DFT results

Formula & Symmetry & System & Functional & Remark & Result & experiment \\
\hline
trigonal GeSn$_{2}$C$_{3}$ & No. 156 & - & rev-vdW-DF2 & - & ΔE$_{f}$ 1.06 eV/atom & - \\
cubic CaLaBi$_{2}$O$_{6}$ (calcium lanthanum bismuth oxide) & No. 225 & with the lattice vectors of CaLaTi$_{2}$O$_{6}$ & r2SCAN & doubtful & density of states within about 0.2 eV of the Fermi energy 0.519 states/eV per atom & - \\
tetragonal yttrium orthotantalate & No. 115 & - & PBEsol & - & V/N 11.2 Å3/atom & YTaO4 (P2/c): volume = 12.25 Å³/atom (diffraction) \\
tetragonal magnesium titanium trioxide & No. 99 & - & PBE0 & - & calculated direct band gap 5.679 eV & MgTiO3 (R-3): band gap = 3.7 eV (298 K) \\
orthorhombic Pb$_{3}$ZrTi$_{2}$O$_{9}$ (lead zirconium titanium oxide) & No. 65 & at 4 gigapascals & r2SCAN & - & electron effective mass 0.74 m₀ & - \\
tetragonal Fe$_{4}$CoNi$_{3}$ intermetallic & No. 139 & - & SevenNet-0 (machine-learned potential) & - & V/N 11.3 Å3/atom & - \\
monoclinic trititanium pentaoxide & No. 12 & ε$_{biax}$ = -0.5% in the (100) plane & PBEsol & - & V/N 10.6 Å3/atom & unstrained Ti3O5 (C2/m): volume = 10.93 Å³/atom (diffraction) \\
monoclinic Ru$_{2}$CoNiSi$_{8}$ (ruthenium cobalt nickel silicide) & No. 10 & at 1.5 gigapascals & r²SCAN+rVV10 & - & density of states within about 0.4 eV of the Fermi energy 0.359 states/eV per atom & - \\
cubic CsLaTiNbO$_{6}$ & No. 216 & - & PBEsol & - & ΔE$_{f}$ -2.83 eV/atom & - \\
coesite (SiO2) & C2/c & -4.5% biaxial strain in the (001) plane, other dimensions held & HSE06@PBE & - & calculated direct band gap 8.383 eV & unstrained SiO2 (P42/mnm): optical gap = 8.75 eV (single crystal, 290 K, optical absorption threshold) \\
monoclinic ordered Sn$_{0.5}$Ge$_{0.5}$ & No. 12 & ε$_{biax}$ = +4.5% in the (010) plane & PBEsol & - & min. optical phonon freq. at Γ (imag. as negative) 41.78 cm⁻¹ & - \\
rock-salt stannous sulfide & No. 225 & - & PBEsol & - & K$_{0}$ 61 GPa & SnS (Pnma): bulk modulus = 38.68 GPa (polycrystal, 97% dense, ultrasonic speeds) \\